First-principles data

1. 4H-silicon carbide, As incorporated on the C sublattice (site 2 of 2), substitution level 1/36: HSE06 calculated widest DOS gap near the Fermi level EF 2.851 eV, calculated energy gap between occupied and unoccupied states 0.000 eV [experiment: undoped SiC (4H, P63mc): band gap 3.2 eV (scanning tunnelling spectroscopy)]
2. orthorhombic MgZn2S2Te in #44, Ca incorporated on the Mg sublattice, substitution level 1/5: GGA-PBEsol calculated widest DOS gap near the Fermi level EF 0.939 eV, calculated energy gap between occupied and unoccupied states 0.939 eV
3. tetragonal ordered Cd0.2Zn0.8S0.8Se0.2 in #119, I incorporated on the Se sublattice, substitution level 1/5: HSE06 calculated widest DOS gap near the Fermi level EF 2.612 eV, calculated energy gap between occupied and unoccupied states 0.000 eV
4. In2Ga4P5As in R3: EV93 calculated widest DOS gap near the Fermi level EF 1.321 eV, calculated energy gap between occupied and unoccupied states 1.321 eV
5. rhombohedral CsLaIn2I6 in #146: optPBE-vdW calculated widest DOS gap near the Fermi level EF 1.994 eV, calculated energy gap between occupied and unoccupied states 1.994 eV
6. orthorhombic Al2SnO5 in #63, Ga incorporated on the Sn sublattice, substitution level 1/6: r2SCANh calculated widest DOS gap near the Fermi level EF 4.324 eV, calculated energy gap between occupied and unoccupied states 0.245 eV, total spin magnetic moment of the cell 1 μB, largest on-site spin moment 0.267 μB
7. hexagonal La3CuGeS7 in #173, P incorporated on the S sublattice (site 2 of 3), substitution level 1/14: HSE06 calculated widest DOS gap near the Fermi level EF 1.240 eV, calculated energy gap between occupied and unoccupied states 0.714 eV, total spin magnetic moment of the cell 1 μB, largest on-site spin moment 0.265 μB [experiment: undoped La3CuGeS7 (hexagonal, P63): band gap 2.57 eV (approximate)]
8. monoclinic RbAgHgSe2 in #12, Cd incorporated on the Ag sublattice, substitution level 1/6: HSE06 calculated widest DOS gap near the Fermi level EF 0.768 eV, calculated energy gap between occupied and unoccupied states 0.000 eV